Computed values

* gadolinium borate [Pm-3m, #221]: DFT-r2SCAN site magnetic moment (max.) 6.90 Bohr magnetons, μ_0M_s 0.00 T, E(lowest non-FM order) − E(FM) -2.5 meV per magnetic atom [measured: GdBO3 (C2/c): saturation moment per atom = 1.32 μB (powder, 2 K, magnetisation saturated in 9 T)]
* potassium carbodiimide [C2/m, #12]: DFT-PBEsol mean atomic volume 17.6 Å3/atom
* Al7Ni7Pt2 [R-3m, #166]: DFT-PBE net magnetic moment μ 0.00 μB per atom
* Fe8Ge3O16 [Cm]: r2SCAN+U net magnetic moment μ 0.00 μB per atom
* Li2Mg3N3Na [I-4m2, #119]: DFT-r2SCAN net magnetic moment μ 0.00 μB per atom
* Ag2Hg3S4 [P-1]: DFT-HSE06 calculated bandgap energy 1.37 eV
* BCO6V2 [P2/c, #13]: DFT-r2SCAN site magnetic moment (max.) 2.05 Bohr magnetons, μ_0M_s 0.63 T, Fermi-level spin polarization magnitude 100 %, E(lowest non-FM order) − E(FM) 3 meV per magnetic atom
* NeO4Rb2Sr [I-42d, #122]: DD-r2SCANH with spin-orbit coupling Eg^dir − Eg (DD-r2SCANH) 0.13 eV
* CuF4Sr [I4/mcm, #140]: DFT-r2SCAN net magnetic moment μ 0.00 μB per atom
* AgCuSe [C2/m]: r2SCAN+rVV10 mean atomic volume 17.2 Å3/atom [measured: AgCuSe (Pmmn): volume = 17.57 Å³/atom (diffraction)]
* magnesium gallium selenide [I-4, #82]: DFT-HSE06 calculated bandgap energy 2.91 eV [measured: band gap = 2.96 eV (defect chalcopyrite-like, tetragonal, powder, 300 K, UV-Vis-NIR diffuse reflectance)]
* Cu2I6InNa [Pm, #6]: DFT-HSE06 calculated smallest valence-to-conduction band separation at the same k-point 0.59 eV
* cadmium telluride: DFT-HSE06 calculated bandgap energy 1.57 eV [measured: band gap = 1.5 eV (zinc blende)]
* aluminum antimonide, gap: HSE06, wavelength: 589, thickness: 500: r2SCAN+rVV10 with independent particles and HSE06's gap difference in optical absorption threshold between polarizations 0.00 eV, optical absorption coefficient α at 589 nm 0.00 per μm, theoretical maximum solar cell efficiency for a film 500 nm thick 10.1 %, high-frequency dielectric constant ε∞ in the independent-particle approximation 10.00 [measured: electronic permittivity = 10.24 (cubic)]
* Li3Pd [Fm-3m, #225]: DFT-PBE calculated bandgap energy 0.00 eV
* lithium tetrahydroborate [Cc, #9]: DFT-r2SCAN E_f -0.35 eV atom⁻¹ [measured: LiBH4 (Pnma): formation enthalpy = -190.8 kJ/mol (298 K)]